monoclinic FePdNi (space group C2/m)
functional: HISS
atomic volume: 13.8 Å³ per atom

hexagonal NdCuAl (space group P-62m)
functional: PBEsol
atomic volume: 19.3 Å³ per atom

rhombohedral Sr<sub>2</sub>La<sub>2</sub>CoW<sub>2</sub>O<sub>12</sub> (space group R-3m)
functional: HSE06
calculated bandgap energy: 0.96 eV

hexagonal ScBiIn<sub>2</sub>O<sub>6</sub> (space group P-6m2)
functional: SevenNet-l3i5 (machine-learned potential)
atomic volume: 14.5 Å³ per atom

NiZn7 (space group Fm-3m), -1.2% biaxial strain in the (111) plane
functional: r2SCAN
calculated bandgap energy: 0.00 eV

orthorhombic GaAlAs<sub>2</sub> (space group Pmc2<sub>1</sub>)
functional: HSE12s
atomic volume: 22.7 Å³ per atom

orthorhombic CdF<sub>2</sub> (space group Pnma)
functional: BLYP
calculated smallest direct gap: 2.974 eV
experiment: CdF2 (Fm-3m): smallest direct gap = 8.7 eV

InAl4P4As (space group R3m), on the lattice of GaAl4P4As
functional: MS2
calculated smallest direct gap: 2.608 eV

tetragonal BaSrSnS<sub>4</sub> (space group I4mm)
functional: B3PW91
calculated smallest direct gap: 1.996 eV

In2O2ClBr (space group Pmm2)
functional: DD-PBE0
calculated smallest direct gap: 4.377 eV

hexagonal MgHgZnSe<sub>3</sub> (space group P6<sub>3</sub>mc), at 6 GPa
functional: PBEsol
m<sub>e</sub>*: 0.07 m0

tetragonal RhPd<sub>4</sub>Zn<sub>5</sub> (space group P4/mmm)
functional: HSE12s
DOS within ~0.2 eV of E<sub>F</sub>: 0.193 states/eV per atom

triclinic C<sub>10</sub>H<sub>14</sub>O<sub>4</sub>Pt (space group P-1), at 1.5 GPa
functional: HSE12
calculated bandgap energy: 3.93 eV

monoclinic C<sub>6</sub>H<sub>6</sub>IAs (space group P2<sub>1</sub>/m)
functional: PET-MAD-S 1.6+D3(BJ) (machine-learned potential)
atomic volume: 14.0 Å³ per atom

monoclinic NiB<sub>2</sub>O<sub>4</sub> (space group C2/c), up-down-up-down spin configuration
functional: SOGGA
magnetic moment: 0.00 μB/atom

TiMnO3 (space group R3c), -0.8% biaxial strain in the (0001) plane
functional: r2SCAN
largest on-site spin moment: 4.414 μB
strain-induced change in total energy: 1.563 meV atom⁻¹
direction-averaged in-plane stress σ<sub>ip</sub> (positive for tension): -2.860 GPa
experiment: unstrained TiMnO3 (R3c): ordered moment = 3.9 μB (for Mn, 2 K, neutron diffraction)

Sc3InN2 (space group P63/mmc)
functional: PBEsol
formation energy per atom: -1.59 eV per atom

Ba4CaO5 (space group I4/m)
functional: r2SCAN
hole effective mass m<sub>h</sub>* harmonically averaged over directions: 0.974 m0

tetragonal Nb<sub>4</sub>O<sub>5</sub> (space group P4<sub>2</sub>/nmc), biaxial ε<sub>∥</sub> = -0.8%, (110) plane
functional: r2SCAN
ε<sub>⊥</sub> (normal to the (110) plane): 0.619 %

monoclinic Cd<sub>3</sub>Zn<sub>3</sub>TeS<sub>3</sub>Se<sub>2</sub> (space group Cm)
functional: revM06
calculated smallest direct gap: 3.112 eV

orthorhombic TiNbMoCu (space group Pmmm), biaxial ε<sub>∥</sub> = +1%, (001) plane
functional: r2SCAN
lattice parameter a: 3.266 angstrom
b lattice parameter: 6.026 angstrom
c-axis length: 12.74 angstrom
mass per unit volume: 7.955 g/cm3
nearest-neighbor distance averaged over all atoms: 2.718 angstrom
smallest first-neighbour distance of titanium: 2.689 angstrom

tetragonal Y<sub>4</sub>Ni<sub>3</sub>Pt (space group P4/mmm), constrained to the Y<sub>4</sub>Rh<sub>3</sub>Pt lattice
functional: PBEsol
DOS within ~0.2 eV of E<sub>F</sub>: 0.659 states/eV per atom

trigonal MoSbF<sub>6</sub> (space group P3)
functional: PBEsol
remark: not the ground state
mass per unit volume: 4.282 g/cm3
nearest-neighbor distance averaged over all atoms: 2.078 angstrom
lattice parameter a: 5.485 angstrom
c-axis length: 14.81 angstrom

tetragonal NpSb<sub>2</sub> (space group P4/nmm)
functional: PET-OMat-S (machine-learned potential)
remark: not the ground state
B<sub>0</sub>: 65 GPa